orthorhombic Si<sub>2</sub>CN<sub>4</sub> (space group Aea2) / optB88-vdW / ΔH<sub>f</sub>: -0.72 eV/atom
MgGa2TiO6 (space group R3) / DFT-HSE06 / theoretical minimum direct band gap: 5.260 eV
CaZr2Ag2 (space group I4/mmm) / DFT-HSE06 / ΔH<sub>f</sub>: 0.15 eV/atom
tetragonal yttrium monotelluride (YTe) (space group P4/nmm) / r²SCAN+SOC / average volume per atom: 29.2 Å3/atom [experimental value: YTe (Fm-3m): volume = 28.30 Å³/atom (diffraction)]
orthorhombic ordered MoGe<sub>0.5</sub>Si<sub>1.5</sub> (space group Amm2) / HISS / theoretical band gap E<sub>g</sub>: 0.00 eV
2H-silicon carbide, under biaxial strain of +1.5% in the (11-20) plane / DFT-r2SCAN / theoretical minimum direct band gap: 4.459 eV [experimental value: unstrained SiC (3C, F-43m): smallest direct gap = 6.0 eV (298 K)]
SrRh2As2 (space group I4/mmm), +3.6% uniaxial strain along [001], other dimensions held / CHGNet 0.3.0 (machine-learned potential) (remark: without LO-TO splitting) / maximum zone-center phonon frequency (no LO-TO splitting): 206 cm⁻¹
Ga3Al2PAs4 (space group R3m) / PBEsol0 / theoretical band gap E<sub>g</sub>: 2.59 eV